Calculated properties

formula, symmetry, case, observed, theory, atomic volume [Å³ per atom]
BaBiO2I, C2/m, -, BaBiO2I (Cmcm): volume 24.69 Å³/atom (diffraction), r2SCAN+rVV10, 24.8
LuTaN3, Pbam, -, -, r²SCAN, 12.7
KAgBi, P63/mmc, -, -, r²SCAN, 34.6
NaAlS2, Pna21, -, -, HSE06, 23.1
LiPrPtSn, F-43m, -, -, r²SCAN, 22.3
Ti2TaVC4, I4/mmm, -, -, r²SCAN, 10.1
Rb4NaYO4, I222, -, -, r²SCAN, 21.8
RbSbTe2, R-3m, -, -, r²SCAN, 37.7
Ni3O4, I4/mmm, -, -, r2SCAN+U, 9.5
MnNi4P, Pmn21, -, -, r²SCAN, 11.3
BaCl2F8, I422, -, -, r²SCAN, 17.9
SrLaFeN2, P4/nmm, -, -, r²SCAN, 18.2
Ba4Bi2O, I-42d, -, -, r2SCAN+rVV10, 39.2
Ba2LaNbO6, C2/m, -, volume 16.10 Å³/atom (diffraction), r2SCANh, 16.1
ScNi2Si2, I4/mmm, -, -, r²SCAN, 13.7
RbVCl3, P63/mmc, -, volume 25.77 Å³/atom (diffraction), HSE06, 26.9
Ca2Bi, I4/mmm, -, volume 30.71 Å³/atom (diffraction), r²SCAN, 33.1
CaLa3Mn4O12, Pm, -, -, r²SCAN, 11.6
MnAlCl5, C2/c, -, -, r2SCAN+U, 27.1
UBN, Cmcm, no spin, UBN (Cmcm): volume 11.75 Å³/atom (diffraction), r²SCAN, 11.4
Cs2ThO3, P63/mcm, -, -, r²SCAN, 23.5
Ba4Ag3Ge20, Pm-3n, -, volume 23.59 Å³/atom (diffraction), r²SCAN, 23.9
PtGe2, Pa-3, -, PtGe2 (Pnnm): volume 17.39 Å³/atom (diffraction), PBE, 19.1
Na2AgAlP2, Ibam, -, -, HSE06, 19.7
LiBiP2O7, P1, -, -, r²SCAN, 12.8
MnNiRuSn, F-43m, -, -, r²SCAN, 14.5
Tc3Rh, P63/mmc, -, -, r²SCAN, 14.0
V2O3(OH), Pmc21, -, -, r2SCAN+U, 9.7
KNaTiO3, C2/c, -, -, r2SCAN+rVV10, 14.0
La2MnI, P-6m2, -, -, PBE, 31.6
Na3(HSO4)(SO4)·2H2O, P1, -, -, r²SCAN, 11.3
Cr2VO6, P42/mnm, -, -, r2SCAN+U+rVV10, 9.6